First-principles data

1. ReTiGe (P-62m), +2% uniaxial strain parallel to [11-20]: rSCAN (remark: doubtful: the k-mesh, or the interpolation on it, may be too coarse) density of states N(E) averaged over approximately EF ± 0.2 eV 0.215 states/eV per atom
2. GaAlNAs (P3m1), +1% biaxial strain in the (0001) plane: SevenNet-0 (machine-learned potential) cell volume per atom 17.4 Å³ per atom
3. CaCu5-type Cu5Sr (P6/mmm), (0001) plane strained biaxially by -3%: DFT-r2SCAN lowest optical-branch frequency at the BZ center (negative for an imaginary mode) 81.21 cm-1
4. CdCs2SeSO6 (R3m), pressurized to 3 GPa: DFT-r2SCAN (remark: doubtful) directional harmonic mean hole mass ⟨1/mh*⟩⁻¹ 2.561 m_0
5. Fe2K14O9 (P1): PBE+U magnetic moment per atom 0.00 Bohr magnetons per atom
6. Au3CuSn4 (P2/m), +3% uniaxial strain along [001]: DFT-r2SCAN d_max from Au to its first coordination shell 2.978 Å, average transverse strain -1.224 %
7. tetragonal perovskite TiBaO3, (001) plane strained biaxially by +0.5%: PBEsol+U cell volume per atom 12.8 Å³ per atom; vs experiment: unstrained TiBaO3 (P4mm): volume 12.86 Å³/atom (diffraction)
8. Cd6SeSTe4 (P3), -2.4% uniaxial strain parallel to [1-100]: DFT-r2SCAN cell volume per atom 32.1 Å³ per atom
9. Mn2Cd3O5 (P-1): DFT-r2SCAN largest atomic spin magnetic moment 4.510 μB
10. CPH6F, sheet: DFT-r2SCAN a-axis lattice constant 5.250 Å, separation of the outermost nuclei along the surface normal 2.543 Å
11. ordered Sc0.8Ga0.2N (R-3m): DFT (LDA) (remark: doubtful: the gap is so narrow that the bands may be inverted) directional harmonic mean hole mass ⟨1/mh*⟩⁻¹ 0.628 m_0
12. Ta3PtSi4 (Pm): DFT-PBEsol a-axis lattice constant 5.039 Å, length of lattice vector b 3.878 Å, lattice parameter c 6.246 Å, density 11.71 g/cm3, ⟨dNN⟩ 2.470 Å, angle between the a and c axes of the conventional cell 98.86 °
13. YCl3, two-dimensional structure: PBE0@PBE theoretical lowest direct bandgap 7.538 eV
14. vacancy-ordered double perovskite PtRb2I6: DFT-r2SCAN a-axis lattice constant 11.38 Å, density 5.089 g/cm3, ⟨dNN⟩ 2.989 Å, distance from rubidium to the closest atom in its first coordination shell 4.024 Å, d_max from Rb to its first coordination shell 4.024 Å; vs experiment: a = 11.217 Å (diffraction)
15. LaP5 (P2_1/m), (001) plane strained biaxially by +0.75%: DFT-PBEsol (remark: doubtful: this method may have relaxed the cell to another structure than the given one) a-axis lattice constant 4.665 Å, length of lattice vector b 9.680 Å, lattice parameter c 5.618 Å, density 4.067 g/cm3, ⟨dNN⟩ 2.315 Å, distance from lanthanum to the closest atom in its first coordination shell 2.880 Å; vs experiment: LaP5 (P21/m): a = 4.885, b = 9.673, c = 5.577 Å (diffraction, on the paper's own axes)
16. Bi5SbSeTe8, sheet, -1% biaxial strain in its plane: revPBE+D3(BJ) directional harmonic mean hole mass ⟨1/mh*⟩⁻¹ 0.663 m_0
17. PdHfSe4 (P2/m), +3% biaxial (100) strain at constant perpendicular cell length: rev-vdW-DF2 (remark: doubtful) density of states N(E) averaged over approximately EF ± 0.2 eV 0.253 states/eV per atom
18. Ni5Ga3 (Cmmm): DFT-PBE a-axis lattice constant 6.768 Å, length of lattice vector b 7.548 Å, lattice parameter c 3.752 Å, density 8.710 g/cm3, ⟨dNN⟩ 2.472 Å; vs experiment: a = 6.72, b = 7.53, c = 3.77 Å (diffraction, on the paper's own axes)
19. Ge5Si9 (R3m), -0.5% biaxial strain in the (10-10) plane: Tersoff (force field) cell volume per atom 20.8 Å³ per atom
20. SrFBr (P4/nmm), fixed SrFCl cell: LDA (VWN) theoretical lowest direct bandgap 4.701 eV
21. GeSSe (P3m1): r2SCAN+D3(BJ) electron effective mass m* 0.31 m_0
22. cementite-type Co3C: PET-OMat-S (machine-learned potential) E_form 0.10 eV atom⁻¹; vs experiment: formation enthalpy 3.95 kcal/mol, or 0.0428 eV/atom (298 K)
23. YGe2InTe5 (P3m1), (0001) plane strained biaxially by -2%: optB88-vdW theoretical E_gap 0.00 eV
24. hexagonal diamond Si, -2.25% biaxial (0001) strain at constant perpendicular cell length: revPBE theoretical E_gap 0.49 eV; vs experiment: unstrained Si (4-layer polytype, P63/mmc): band gap 1.2 eV (optical transmission)